Simulation summary

ScNiAl2 [Cmcm], (001) surface, 13.3 Å film by DFT (PBEsol) → surface energy 2.11 J/m²
LaNiSiN [P4/nmm], (100) surface, 3.8 Å film by optB86b-vdW → density of states within about 0.2 eV of the Fermi level 0.346 states/eV per atom
Zr3TiN4 [Cmmm], neutral Zr vacancy (V_Zr) (site 1 of 2), 32-atom host supercell by DFT (r2SCAN) → mean outward shift of the defect site's first shell of neighbours 0.094 Å, largest shift of a host atom 0.131 Å
CdZn3S4 [Cm] by DFT-LDA → computed widest gap near the Fermi level 1.918 eV, computed gap between filled and empty levels 1.918 eV; vs experimental value: Cd0.25Zn0.75S (alloy, P63mc): band gap 3.2 eV (film, optical absorption)
Ca5Ag [P4/mmm], (1 1 0) surface, 10.7-Å-thick slab by hybrid DFT (HSE06) → work function 2.82 eV
Rh2Co5 [R-3m], (11-20) surface, 6.4-Å-thick slab by DFT (r2SCAN) → work function 4.46 eV
Sc2Ga3AlN6 [Cmmm], (010) surface, 12.8 Å film by hybrid DFT (HSE06) → surface energy 0.84 J/m²
MnAgIn2Se4 [I-42m] by vdW-DF2 → magnetic moment 0.53 μB per atom
Y2Pt3NiGe4 [C222], Gd substituting for Y (Gd_Y), sublattice concentration 1/6 by DFT (PBEsol) (remark: doubtful: the k-mesh, or the interpolation on it, may be too coarse) → lattice constant a 5.865 Å, lattice constant b 5.880 Å, lattice constant c 10.23 Å
MgCdSSe [P3m1], (11-20) surface, 4.2-Å-thick slab by hybrid DFT (HSE06) → mean distance to the nearest neighbour 2.454 Å, distance between the film's outermost nuclei 2.534 Å, shortest distance between two atoms 2.372 Å
CaPb4S5 [Immm], (0 1 0) surface, 8.8-Å-thick slab by DFT (r2SCAN) → ionization energy 4.52 eV
AlSCl, neutral Cl-on-S antisite in a sheet, 36-atom cell by DFT (PBEsol) (remark: doubtful) → net spin moment of the cell 0.500 μB, largest spin moment on one atom 0.010 μB
MgZnO2 [Pm], N substituting for O (site 2 of 6), 1 in 16 by DFT (r2SCAN) → lattice constant a 5.124 Å, lattice constant b 6.549 Å, lattice constant c 5.674 Å, mean distance from the doped site to its 4 nearest neighbours 2.027 Å, change in volume per atom 0.656 %
Fe4Ge [I4/m] by hybrid DFT (HSE06) → magnetic moment 2.17 μB per atom
D024 TiPt3 [P63/mmc], Lu substituting for Ti (site 2 of 2), 1 in 8 by PBEsol+DMFT → largest lasting moment of a d shell in the paramagnet 0.048 μB, largest instantaneous moment of a d shell 1.558 μB
LuMn6Sn6 [P6/mmm], Sb substituting for Sn (Sb_Sn) (site 2 of 3), sublattice concentration 1/18 by DFT (r2SCAN) → substitution energy 0.01 eV